We ran r2SCAN on TaTiGe2 (space group P2/m, monoclinic) and found that its calculated band gap is 0.00 eV.

When WVMo2S8 (space group P-6m2, hexagonal) (on the lattice of WHfMo2S8) is calculated with r²SCAN+D3(BJ), the calculated band gap is 0.00 eV.

When CaCuIn2 (space group Cmcm, orthorhombic) is calculated with HISS, the calculated band gap is 0.00 eV.

In experiments on unstrained Ag3PS4 (Pmn21), the band gap is 2.43 eV (powder, diffuse reflectance). When Ag3PS4 (silver thiophosphate) (space group P-43m, cubic) (+1.5% biaxial strain in the (111) plane, other dimensions held) is calculated with HSE06, the calculated band gap is 1.21 eV.